Simulation summary

crystal  symmetry  case  expt.  functional  remark  result
AuAg5Pt9  No. 8  -  -  SOGGA  doubtful: it includes the strain energy of another functional's geometry  formation energy -0.01 eV/atom
AgIrMoW  No. 25  (010) facet, 6.7 Å thin film  -  r2SCAN  -  work function 4.96 eV
Sc3InO  R-3m  P substituting for O, 1 in 7  -  optPBE-vdW  -  density of states within about 0.4 eV of the Fermi level 0.712 states/eV per atom
Cu4ZnCdGe2S4Te4  P1  -  -  PBEsol  -  formation energy -0.28 eV/atom
AlGa3PAs3  No. 25  Ga-site Cd (next to 3 As and 1 P), substituted fraction x = 1/12  -  r2SCAN+D3(BJ)  -  computed widest gap near the Fermi level 1.387 eV; computed gap between filled and empty levels 0.000 eV
Sr4As2Te  No. 227  Sr-site Ba, doped with 3.12% barium  -  r2SCAN+D4  -  computed widest gap near the Fermi level 1.573 eV; computed gap between filled and empty levels 1.573 eV
In3PdRh2Mg3  No. 189  neutral In-site vacancy, 27-atom simulation cell, with respect to the elemental phases  -  r2SCAN  -  formation energy 1.86 eV
BaMgAsH  P3m1  (11-20) surface, 9.0 Å film  -  HSE06  -  distance between the film's outermost nuclei 8.965 Å; shortest distance between two atoms 1.808 Å
ZnPbTe2  -  neutral Zn-site vacancy in a sheet, 36-atom supercell  -  PBEsol  doubtful  work function 5.48 eV
Mo5NbTi3  No. 44  -  -  PBEsol  -  volume 15.7 Å³/atom
IrB3  P63/mmc  -  -  r2SCAN  -  density of states within about 0.4 eV of the Fermi level 0.386 states/eV per atom
Cu2NiCo  No. 160  -  -  PBEsol  -  bulk modulus 195 GPa
Al3Ni2Ce2Si5  No. 8  -  -  PET-OMat-S (machine-learned potential)  -  bulk modulus 98 GPa
Al2CoRu2  No. 139  -  -  LDA  -  elastic constant C13 161.8 GPa; elastic constant C33 278.3 GPa; elastic constant C44 166.4 GPa; largest spin moment on one atom 1.746 μB; magnetocrystalline anisotropy (positive for an easy axis) 0.017 meV/atom; magnetocrystalline anisotropy per volume (positive for an easy axis) 0.220 MJ/m³
BaGeP2  No. 122  (110) facet, 20.3 Å thin film  -  r2SCAN+SOC  -  electron affinity 2.87 eV
GaRu2V2  No. 63  (010) facet, 10.6 Å thin film  -  LDA  -  work function 5.24 eV
Cu6Pt  No. 166  (10-11) facet, 3.5 Å thin film  -  PET-MAD-S 1.6 (machine-learned potential)  -  surface energy 1.70 J/m2
Sn3S4Se2  No. 12  -  -  SevenNet-l3i5+D3(BJ) (machine-learned potential)  -  lowest optical phonon at the zone centre (negative if imaginary) 54.05 cm⁻¹
LaSrSi4  No. 119  -  -  PBEsol  -  lowest optical phonon at the zone centre (negative if imaginary) 119.9 cm⁻¹
ZnAg4La5  No. 123  -  -  r2SCAN  -  lattice constant a 3.809 Å; lattice constant c 18.95 Å; density 7.199 g/cm³; mean distance to the nearest neighbour 3.282 Å; mean distance from Zn to its 8 nearest neighbours 3.235 Å
gadolinium disulfide  No. 14  -  a = 7.926 Å (diffraction, on the paper's own axes); GdS2 (phase not stated): density = 5.98 g/cm³ (x-ray)  PBEsol  -  lattice constant a 7.864 Å; lattice constant b 3.879 Å; lattice constant c 7.765 Å; density 6.208 g/cm³; mean distance to the nearest neighbour 2.557 Å; β of the conventional cell 90.01 °
ordered GeS0.25Se0.75  No. 11  nanosheet, layer number N = 1  -  rVV10  -  mean distance to the nearest neighbour 2.541 Å; height between the outermost atoms 2.645 Å; lattice constant a 3.948 Å; lattice constant b 8.712 Å
RhCaSb2  No. 160  -  -  mBEEF  -  density of states within about 0.2 eV of the Fermi level 0.376 states/eV per atom; mean Fermi velocity 5.432 10⁵ m/s
La3BiTe2  C2/m  -  -  r2SCAN  -  bulk modulus 55 GPa
Sn3ZnPb4Se4Te4  No. 12  -  -  MACE-MPA-0 (machine-learned potential)  -  elastic Debye temperature 168.3 K
Pt8Mg  No. 139  (110) facet, 11.7 Å thin film  -  rev-vdW-DF2  -  density of states within about 0.2 eV of the Fermi level 1.118 states/eV per atom
NbGeTe4  -  neutral Ge-site vacancy in a sheet, 36-atom simulation cell, with respect to the elemental phases  -  PBEsol  -  formation energy 0.68 eV
Ni2PtFe2Mn  No. 99  (110) facet, 5.6 Å thin film  -  PBEsol  not the ground state  surface energy 2.38 J/m2
tritin tetraoxide  No. 14  nanosheet, 2 monolayers  -  r2SCAN+D3(BJ)  -  mean electron effective mass 0.47 m_e
Ta2RuSi2  C2/m  Nb substituting for Ta (10-fold site), 1 in 12  -  r2SCAN+rVV10  -  density of states within about 0.4 eV of the Fermi level 0.434 states/eV per atom
Cu5Pd6Ta  -  (010)-oriented film, t_film ≈ 12 Å, surface ∥ parent {110}_tet  -  HISS  -  work function 4.49 eV
IrTaGe  No. 216  (110) facet, 6.3 Å thin film  -  PBEsol  -  work function 4.49 eV